LaAg3Sb2 in P-3m1, (10-10) surface, 4.0 Å film by GGA-PBEsol => surface energy σ 0.99 J m-2
zircon-type VScO$_{4}$ in I4$_{1}$/amd, Ge at the O position, substitution level 1/24 by HSE => computed widest band gap in the vicinity of the Fermi level 1.565 eV, computed gap between the highest occupied and lowest unoccupied levels 1.405 eV, total magnetic moment per cell 2 Bohr magnetons, maximum atom-resolved spin moment 0.944 Bohr magnetons [expt.: undoped VScO4 (I41/amd): optical gap = 3.49 eV (77 K, lowest band of the luminescence excitation spectrum)]
Al$_{2}$NiSc, (001) film, ≈13 Å thick, Al → Ga substitution at the outermost Al sites by LDA => workfunction 4.45 eV
BaCaZnAs2 in Cmc21, (110) surface, 8.4 Å film by HSE => mean nearest-neighbour (NN) spacing 2.669 Å, geometric slab thickness excluding atomic radii 7.877 Å, shortest interatomic contact 2.384 Å
Ni$_{8}$ScP$_{2}$ in C2/m by MACE-MPA-0 (machine-learned potential) (remark: without LO-TO splitting) => maximum zone-center phonon frequency (no LO-TO splitting) 418 cm⁻¹
Bi$_{2}$Ca$_{3}$Sb in P$\bar{3}$1m, neutral Bi-site vacancy, 36-atom host supercell, chemical potentials taken from the elemental phases by PET-OMAD-S+D3(BJ) (machine-learned potential) => defect formation energy 1.30 eV
K$_{2}$CsBr$_{3}$ in P$\bar{3}$m1, Se at the Br position (next to 6 K), substitution level 1/12 by HSE => unit-cell parameter a 4.907 Å, c lattice constant 11.85 Å, average nearest-neighbor distance at the 6-coordinate dopant site 3.407 Å, ΔV/V (per-atom volumes) 0.600 %
ZnMn$_{2}$O$_{6}$ in P$\bar{3}$1m, neutral interstitial Cu atom, periodic cell with 27 atoms by PBEsol+SOC (remark: doubtful) => mean density of states in a window of roughly ±0.4 eV centred on E$_{F}$ 0.381 states/eV per atom, total magnetic moment per cell 13.01 Bohr magnetons, maximum atom-resolved spin moment 2.438 Bohr magnetons, magnitude of the largest atomic orbital magnetic moment 0.050 Bohr magnetons
ZrHfSbAs in P6$_{3}$mc, Nb at the Zr position, substitution level 1/8 by r²SCAN => mean density of states in a window of roughly ±0.4 eV centred on E$_{F}$ 0.296 states/eV per atom
Hf2NbC3 in P-3m1 by HSE (remark: doubtful: it includes the strain energy of another functional's geometry) => heat of formation -0.95 eV per atom
GeO in Pca2$_{1}$, Br at the O position, substitution level 1/16 by HSE => computed widest band gap in the vicinity of the Fermi level 0.933 eV, computed gap between the highest occupied and lowest unoccupied levels 0.933 eV, total magnetic moment per cell 1 Bohr magnetons, maximum atom-resolved spin moment 0.114 Bohr magnetons
Y2AuSi2 in P4/mbm, (100) surface, 13.6 Å film by sX-LDA => workfunction 3.21 eV
GaIn$_{3}$P$_{3}$As in P3m1, neutral As-site vacancy, 32-atom host supercell, chemical potentials taken from the elemental phases by r²SCAN (remark: doubtful) => defect formation energy 2.50 eV
FeSrO$_{6}$I in P312, (11$\bar{2}$0) face, t$_{film}$ = 10.4 Å by HSE (remark: not the ground state; doubtful: two programs disagree under PBEsol) => surface energy σ 1.32 J m-2
Mg$_{2}$Si$_{2}$P$_{3}$As in C2, Te at the P position (site 2 of 2), substitution level 1/12 by SevenNet-0+D3(BJ) (machine-learned potential) => ΔE$_{sub}$ 0.24 eV
Sc5In3N8 in Fmm2, neutral Sc vacancy (site 4 of 4), 32-atom cell, from the pure elements by r²SCAN => defect formation energy 9.78 eV
GaIrSc in Pnma, (001) face, t$_{film}$ = 3.7 Å by r²SCAN => mean density of states in a window of roughly ±0.2 eV centred on E$_{F}$ 0.448 states/eV per atom
BiPbFr in Imm2, (010) face, t$_{film}$ = 10.8 Å by HSE12 => valence band maximum below the vacuum level 3.61 eV
LaCoBN in P4/nmm, (100) surface, 12.9 Å film by HSE => workfunction 2.82 eV
chalcopyrite CuInSe2 in I-42d, As substituting for In, 25% As by M06-SX => computed widest band gap in the vicinity of the Fermi level 0.919 eV, computed gap between the highest occupied and lowest unoccupied levels 0.919 eV [expt.: undoped CuInSe2 (chalcopyrite, I-42d): band gap = 0.98 eV]
CdTe, Gd at the Cd position, substitution level 1/16 by BLYP+U (remark: doubtful) => total magnetic moment per cell 7.401 Bohr magnetons, maximum atom-resolved spin moment 6.975 Bohr magnetons
Zn$_{2}$Cd$_{2}$MgS$_{5}$ in Imm2, (100) face, t$_{film}$ = 7.9 Å by LDA => valence band maximum below the vacuum level 6.15 eV
Mn$_{3}$Y$_{3}$S$_{8}$ in R$\bar{3}$m, neutral Y-site vacancy, periodic cell with 28 atoms by N12 (remark: not the ground state) => mean density of states in a window of roughly ±0.4 eV centred on E$_{F}$ 0.407 states/eV per atom, spin polarization P close to the Fermi level 61.11 %, total magnetic moment per cell 25 Bohr magnetons, maximum atom-resolved spin moment 3.900 Bohr magnetons
Co$_{4}$Ir$_{2}$Fe in Amm2 by r²SCAN => mean density of states in a window of roughly ±0.4 eV centred on E$_{F}$ 0.885 states/eV per atom, spin polarization P close to the Fermi level -39.77 %, maximum atom-resolved spin moment 3.139 Bohr magnetons, enthalpy of mixing ΔH$_{mix}$ from the I4/mmm end members Ir$_{3}$Co$_{4}$ and Fe$_{3}$Co$_{4}$ -33.73 meV per atom